formula & symmetry & system & functional & remark & result & experiment \\
\hline
orthorhombic BeGeN₂ & Pna2₁, no. 33 & (010) facet, d_slab = 5.9 Å & HISS+SOC & - & ionization energy 7.33 eV & - \\
LaPt5Sb & P-1 & neutral Pt vacancy (11-fold site), 42-atom cell, from the pure elements & PBEsol & - & formation energy 1.74 eV & - \\
orthorhombic CaMgIn & Pnma, no. 62 & (001) facet, d_slab = 8.7 Å & PBEsol & - & electron work function 3.20 eV & - \\
orthorhombic FePd₃Cu & Cmcm, no. 63 & (001) facet, d_slab = 5.8 Å & GAM & - & electronic density of states near the Fermi level (within about 0.2 eV) 0.835 states/eV per atom; spin polarization ratio near the Fermi energy -69.69 %; highest spin moment of any atom 3.433 Bohr magnetons & - \\
inverse Heusler Mn₂FeGa & F4̄3m, no. 216 & - & PBEsol & doubtful & net spin moment 0.27 Bohr magnetons per atom & Mn2FeGa (tetragonal Heusler (D0_22-type), I4/mmm): saturation moment per atom = 0.1775 μB (5 K, magnetometry) \\
tetragonal Ti₂Ir₆B & P4/mmm, no. 123 & neutral iridium vacancy (13-fold site), supercell size: 36 atoms, reference: pure elements & r2SCAN & doubtful & formation energy 1.27 eV & - \\
HfZrRuCo & F-43m & (110) surface, 6.7 Å film & r2SCAN & - & γ_surf 2.18 J m⁻² & - \\
CrMn3S6 & R-3 & Ti substituting for Mn (site 2 of 2), 1 in 9 & PBEsol & - & electronic density of states near the Fermi level (within about 0.4 eV) 0.598 states/eV per atom; spin polarization ratio near the Fermi energy -11.82 %; total magnetization of the cell 12.67 Bohr magnetons; highest spin moment of any atom 2.329 Bohr magnetons & - \\
monoclinic ordered Hf₀.₅Zr₀.₅S₂ & P2/m, no. 10 & - & HSE06+D3 & - & calculated Eg 1.76 eV & - \\
TaNbWSi6 & Fmm2 & neutral Ta-on-Si antisite (next to 1 Nb, 5 Si, 1 Ta and 3 W), 27-atom cell & MS0 & - & electronic density of states near the Fermi level (within about 0.4 eV) 0.301 states/eV per atom & - \\
rhombohedral Ga₃Al₂P₃Sb₂ & R3m, no. 160 & (112̄0) facet, d_slab = 4.0 Å & r2SCAN & - & mean nearest-neighbor separation 2.355 Å; slab thickness between the outermost nuclei 3.022 Å; shortest interatomic contact 2.280 Å & - \\
scheelite-type ScVO₄ & I4₁/a, no. 88 & (001) facet, d_slab = 13.2 Å & HSE06 & - & calculated Eg 4.10 eV & bulk ScVO4 (I41/amd): optical gap = 3.49 eV (77 K, lowest band of the luminescence excitation spectrum) \\
monoclinic Ba₂In₂O₅ & C2/m, no. 12 & lead on the indium site, substitution level 1/8 & LDA & doubtful: it includes the strain energy of another functional's geometry & ΔE_sub 1.96 eV & - \\
trigonal MgMn₂O₈ & P3̄m1, no. 164 & atomically thin sheet, number of layers: 3 & r2SCAN+D3(BJ) & doubtful & electron band mass 3.82 m_e & - \\
orthorhombic CsLi₂Sb & Pmmn, no. 59 & (100) facet, d_slab = 19.1 Å & r2SCAN+SOC & - & calculated smallest valence-to-conduction band gap at the same k-point 1.413 eV & - \\
tetragonal Mg₂TiSn & P4/mmm, no. 123 & neutral titanium-on-magnesium antisite defect, periodic cell with 32 atoms & r2SCAN & - & average outward relaxation of the first-neighbor shell around the defect -0.049 Å; largest atomic shift in the host crystal 0.074 Å & - \\